{"compound": "Ni4GeSi3", "space_group": "R3, No. 146", "system": "biaxially strained by +1% in the (0001) plane", "method": "DFT (PBEsol)", "electronic DOS in a window of about ±0.2 eV centered on the Fermi energy [states/eV per atom]": 0.341, "E_strain [meV atom⁻¹]": 1.862, "avg. in-plane stress (+ = tension) [GPa]": 2.505}
{"compound": "α-Sn", "space_group": "Fd-3m", "method": "revPBE", "mean atomic volume [Å³/atom]": 37.6, "measured": "volume = 34.19 Å³/atom (diffraction)"}
{"compound": "ZrTi2NbSi8", "space_group": "Pmm2", "method": "r2SCAN meta-GGA", "electronic DOS in a window of about ±0.4 eV centered on the Fermi energy [states/eV per atom]": 0.327}
{"compound": "SnGe", "space_group": "F222, No. 22", "system": "biaxially strained by -1.2% in the (100) plane", "method": "PET-MAD-S 1.6 (machine-learned potential)", "E_strain [meV atom⁻¹]": 2.469, "avg. in-plane stress (+ = tension) [GPa]": -1.404}
{"compound": "baddeleyite TiO2", "system": "biaxially strained by -1.6% in the (001) plane", "method": "DFT (PBE)", "mean atomic volume [Å³/atom]": 9.8, "measured": "unstrained TiO2 (P21/c): volume = 8.68 Å³/atom (diffraction)"}
{"compound": "GaFe3B", "space_group": "Pm-3m, No. 221", "system": "NM calculation", "method": "DFT (PBE)", "remark": "doubtful", "electronic DOS in a window of about ±0.4 eV centered on the Fermi energy [states/eV per atom]": 1.581}
{"compound": "AlYN2", "space_group": "R-3m, No. 166", "method": "DFT-LDA", "bulk modulus K [GPa]": 204}
{"compound": "LaSi2NbO8", "space_group": "I-4m2, No. 119", "method": "MACE-MPA-0+D3(BJ) (machine-learned potential)", "elastic constant C44 [GPa]": 50.81, "polycrystalline Poisson's ratio ν (Hill average)": 0.348, "longitudinal acoustic velocity (polycrystalline average) [km/s]": 7.291, "isotropic aggregate VS [km/s]": 3.520, "θD from elastic constants [K]": 514.1}